When L12 Fe3Ga is calculated with DFT (r2SCAN), the formation energy is -0.13 eV per atom. When Ba2ZrTaO6 (space group Fm-3m) is calculated with SevenNet-0 (machine-learned potential) (remark: without LO-TO splitting), the highest phonon wavenumber at q = 0 (without LO–TO splitting) is 637 cm^-1. We ran r2SCAN+D3(BJ) on Sb2S2Se (space group R-3m) and found that its CBM effective mass is 0.20 m₀. When AgBiSCl2 (space group Cmcm) is calculated with PET-OMAD-S (machine-learned potential), the shear modulus (VRH average) is 17.42 GPa, the Young's modulus E in the Hill approximation is 46.40 GPa, the polycrystalline Poisson's ratio ν (Hill average) is 0.331, the polycrystalline longitudinal elastic wave velocity vl is 3.394 km s⁻¹, the transverse wave speed cT in a polycrystalline solid is 1.704 km s⁻¹ and the ΘD (elastic) is 199.4 K. We ran DFT (PBEsol) on ordered AlSb0.75As0.25 (space group R-3m) (P = 1.5 GPa) and found that its average DOS within approximately ±0.2 eV of the Fermi level is 0.404 states/eV per atom. When Au2AgIn2Sn (space group P-4m2) (-0.75% isotropic strain within the (001) plane) is calculated with rMS-RPBEl, the average DOS within approximately ±0.2 eV of the Fermi level is 0.344 states/eV per atom and the mean biaxial stress (tension positive) is -0.383 GPa. We ran r2SCAN+SOC on YAu (space group Cmcm) and found that its mean atomic volume is 23.6 Å³/atom. In the lab, YAu (Pm-3m) shows a volume of 22.54 Å³/atom (diffraction). When Ru2PdPtO8 (space group Immm) is calculated with SevenNet-0 (machine-learned potential), the shear modulus (VRH average) is 52.80 GPa, the Young's modulus E in the Hill approximation is 147.4 GPa, the max. Γ phonon freq. (computed cell) is 639.8 cm^-1, the polycrystalline Poisson's ratio ν (Hill average) is 0.396, the polycrystalline longitudinal elastic wave velocity vl is 6.219 km s⁻¹ and the transverse wave speed cT in a polycrystalline solid is 2.584 km s⁻¹. We ran rMS-RPBEl on wurtzite ZnSe (space group P6_3mc) (+0.5% uniaxial strain parallel to [11-20]) and found that its mean atomic volume is 23.5 Å³/atom. In the lab, unstrained ZnSe (P63mc) shows a volume of 22.39 Å³/atom (diffraction). We ran optB88-vdW on Pt3Ag2 (space group C2/m) and found that its mean atomic volume is 16.4 Å³/atom. When TaAl (space group Cmmm) is calculated with DFT (PBEsol), the bulk modulus K is 167 GPa. When Hf2GaC (space group R-3m) is calculated with SevenNet-l3i5 (machine-learned potential), the bulk modulus K is 127 GPa. When KLi2As (space group R3m) is calculated with DFT (r2SCAN), the formation energy is -0.71 eV per atom. We ran DFT (r2SCAN) on A15 V3Ga and found that its formation energy is -0.22 eV per atom. We ran rVV10 on CuSe (space group Pmmn) (in the unit cell of CuTe) and found that its average DOS within approximately ±0.2 eV of the Fermi level is 0.743 states/eV per atom. We ran DFT (PBEsol) on NaAu3ZrSe4 (space group P-43m) and found that its bulk modulus K is 46 GPa.